DFT results

α-quartz-type GaAsO4 in P3121 was studied in LAK, where its cell length a equals 5.009 Å and its c-axis lattice parameter equals 11.473 Å. Experiment gives it a = 4.986, c = 11.375 Å (α-quartz structure, 173 K, diffraction).
C54 TiSi2 in Fddd was studied in LAK, where its cell length a equals 4.795 Å, its cell parameter along the b axis equals 8.244 Å and its c-axis lattice parameter equals 8.551 Å. In experiments on it, a = 4.8, b = 8.268, c = 8.552 Å (diffraction, on the paper's own axes).
Within r2SCAN+rVV10, Tl3AsSe3 in R3m is found to have a cell length a of 9.901 Å and a c-axis lattice parameter of 7.114 Å. In experiments on it, a = 9.87, c = 7.094 Å (single crystal).
aragonite-type SrCO3 was studied in optB86b-vdW, where its cell length a equals 5.961 Å, its cell parameter along the b axis equals 5.126 Å and its c-axis lattice parameter equals 8.412 Å. As measured, SrCO3 (Pnma) has a = 5.997, b = 5.09, c = 8.358 Å (diffraction, on the paper's own axes).
Within r2SCAN+rVV10 with independent particles and HSE06's gap, where absorption reaches 1 per μm, Rb4Ge(P2Se6)2 in Pca21 (on the r2SCAN+rVV10 structure) is found to have a theoretical optical band gap of 2.32 eV. As measured, Rb4Ge(P2Se6)2 (orthorhombic) has a band gap of 2.0 eV.
Within r2SCAN, A15 Nb3Al in Pm-3n is found to have a cell length a of 5.184 Å. In experiments on it, a = 5.197 Å.
Within HSE06, tetragonal Ba2TbNbO6 in I4/m (remark: of the electrons alone, at long wavelengths) is found to have an optical index n of 2.06 and an optical birefringence of 0.0134.
Cu3SbSe3 in Pnma was studied in vdW-DF2, where its ΔHf equals -0.16 eV atom⁻¹. Experiment gives Cu3SbSe3 (Pnma) a formation enthalpy of -164 kJ/mol (powder, 298 K, EMF).
Within rev-vdW-DF2, tetragonal LaAu2Ge2 in I4/mmm is found to have a volume of 21.0 A^3/atom.
Within r2SCAN+D4, cubic elpasolite Cs2KMnF6 is found to have a bulk modulus of 40 GPa.
Within vdW-DF3-opt2, orthorhombic FeSO4 in Pnma (remark: in its own antiferromagnetic order) is found to have a net spin moment of 0.00 Bohr magnetons per atom.
BaY2ZnO5 in Pnma was studied in r2SCAN+D4, where its static dielectric constant ε0 equals 18.9. When it is measured, the static permittivity is 15.4 (ceramic, at 10 GHz).
D019 YAl3 in P63/mmc was studied in r2SCAN, where its ΔHf equals -0.47 eV atom⁻¹. Experiment gives it a formation enthalpy of -185.6 kJ/mol, or -0.4809 eV/atom (Calvet calorimetry).
perovskite KCuF3 in I4/mcm was studied in HSEsol, where its Cu spin moment equals 0.80 Bohr magnetons. Measurements on it find an ordered moment of 0.54 μB (tetragonal D4h^18, for Cu, 4.2 K).
monoclinic NaAsS2 in P21/c was studied in rev-vdW-DF2, where its volume equals 23.1 A^3/atom. In experiments on NaAsS2 (P21/c), the volume is 23.00 Å³/atom (diffraction).
monoclinic CaV2O6 in C2/m was studied in PBEsol, where its ΔHf equals -2.65 eV atom⁻¹. In the lab, it shows a formation enthalpy of -2329 kJ/mol (298 K, Kubaschewski's thermochemical tables).